Computed values

antifluorite K2O (Fm-3m) was studied in r2SCAN+rVV10, where its ρ equals 2.47 g/cm3, its energy above the convex hull of competing phases equals -214 meV per atom and its cohesive energy equals 2.78 eV/atom. Experiment gives it a density of 2.3 g/cm³ (298 K) and a cohesive energy of 2.72 eV per atom (heats of formation). Within PBEsol, for the best-conducting or the mean polarisation, SiTi2 (I4/mcm) (wavelength: 633, thickness: 10) (remark: above a zero of ε1 at 2.25 eV that is too damped to count) is found to have an energy ħω_pl of the lowest plasma resonance (highest-conductivity or mean polarisation) of 17.73 eV. Within DFT-r2SCAN, the (103) surface of ErNi2Ge2 (I4/mmm) (no spin) is found to have an E_surf of 1.21 J m⁻². CdTe3Zn2 (Cc) was studied in r2SCAN+rVV10, where its net magnetic moment μ equals 0.00 Bohr magnetons per atom. Al2CaO4 (P21/m) was studied in DFT-r2SCAN, where its average volume per atom equals 10.3 Å³/atom. In the lab, Al2CaO4 (P21/c) shows a volume of 12.76 Å³/atom (diffraction). CrO4Sb (Cmmm) was studied in Boltzmann equation in r2SCAN+U, where its coherence fraction κ_C/κ_L at 300 K (r2SCAN+U, BTE) equals 0.00 % and its r2SCAN+U BTE mode-averaged phonon linewidth normalized by frequency at 300 K equals 0.60 %. CsCuMgS2 (I-4m2) was studied in DFT-r2SCAN, where its average volume per atom equals 23.7 Å³/atom. MnCo3Ge2 (P-3m1) was studied in DFT-r2SCAN, where its largest site-resolved magnetic moment equals 3.29 μB, its saturation magnetisation μ_0M_s equals 1.01 T, its abs(P(E_F)) equals 57 % and its ferromagnetic stabilization energy relative to the lowest competing magnetic order equals 58 meV per magnetic atom.